DFT results

Within DFT-PBEsol, tetragonal LaAu6Si2 (space group P4/mmm) is found to have an atomic volume of 18.1 Å³ per atom. Within DFT-PBEsol, FeCoAl2 (space group P4/mmm) (P4/mmm order with 33% unlike pairs) is found to have an atomic volume of 11.4 Å³ per atom. In the lab, C5FeO5 (C2/c) at ambient pressure shows a volume of 16.01 Å³/atom (diffraction). Within rVV10, monoclinic C5FeO5 (space group C2/c) (under 3 GPa pressure) is found to have an atomic volume of 13.0 Å³ per atom. Within r2SCAN+D3(BJ), orthorhombic TaMoWReSe8 (space group Pmm2) is found to have an atomic volume of 20.5 Å³ per atom. gamma-InSe (space group R3m) (-1% uniaxial strain along [1-100]) was studied in rev-vdW-DF2, where its atomic volume equals 29.7 Å³ per atom. Within r2SCAN+rVV10, TaCo5Zn4 (space group P4/mmm) is found to have an atomic volume of 12.3 Å³ per atom. Within SevenNet-0 (machine-learned potential), Ir6GaAl5 (space group Cmmm) is found to have an atomic volume of 13.9 Å³ per atom. hexagonal Co7Ag (space group P-6m2) (-1.2% strain applied along the [11-20] axis) was studied in EAM (force field), where its atomic volume equals 11.9 Å³ per atom.